compound & symmetry & case & theory & volume [Å³ per atom] & measured \\
\hline
Sc4Au3In & R-3m, #166 & at 3 GPa & MACE-MPA-0 (machine-learned potential) & 19.9 & - \\
CaMgPH & P4/nmm, #129 & - & PET-OMAD-S (machine-learned potential) & 16.8 & - \\
ScCu4In & F-43m, #216 & +1.6% [001] uniaxial strain & r²SCAN & 14.5 & - \\
LiCuAl2Se4 & I-42m & - & OFR2 & 21.7 & - \\
ordered ZnSe0.5Te0.5 & R3m, #160 & (0001) biaxial strain, ε = +2% & Stillinger-Weber (force field) & 26.3 & - \\
CsK2RbAu2P2 & Pm, #6 & (001) biaxial strain, ε = -1% & r2SCAN+D3(BJ) & 29.7 & - \\
In4AlAsBi4 & R3m & - & r²SCAN & 35.2 & - \\
InGe2Te3 & P-3m1, #164 & - & r²SCAN & 27.7 & - \\
open-framework Si (Si24) & - & -1.6% [010] uniaxial strain & DFT-LDA & 21.0 & unstrained Si (Fd-3m): volume 20.02 Å³/atom (298 K, diffraction) \\
Sc3CoAl3Ga2 & P-62m, #189 & - & r2SCAN+rVV10 & 16.8 & - \\
chalcopyrite LiInS2 & - & - & DFT-LDA & 21.6 & LiInS2 (Pna21): volume 22.43 Å³/atom (diffraction) \\
SrZrBi2O8 & C2/m, #12 & - & r2SCAN+D3(BJ)-ATM & 14.4 & - \\
NbMo4Pt2Ru & P-4m2, #115 & - & HSE & 15.4 & - \\
Sr2SbSnBi & P21/m, #11 & - & r²SCAN & 37.6 & - \\
ordered Rb0.5Li0.5I & Cmcm, #63 & - & GGA-PBEsol & 38.4 & - \\
antiperovskite Sc3SnC & - & - & PET-OMat-S (machine-learned potential) & 18.7 & - \\
V2Sn & I4/mmm, #139 & - & GGA-PBEsol & 15.4 & - \\
Al2Ga2S5Se & C2, #5 & - & SevenNet-l3i5 (machine-learned potential) & 18.7 & - \\
NbMo2 & Cmcm, #63 & at 4 GPa & HSE & 15.9 & - \\
Be3Hg2ZnS6 & P3m1 & - & r²SCAN & 18.7 & - \\
CaLaZnCu & P3m1 & - & HSE & 27.1 & - \\
Mg4Sc4CoNi & Cmmm, #65 & - & SOGGA11 & 21.6 & - \\
Y2Se3 & C2/c, #15 & - & r2SCAN+SOC & 28.9 & - \\
ZnAt2 & C2/c, #15 & - & optPBE-vdW & 43.6 & - \\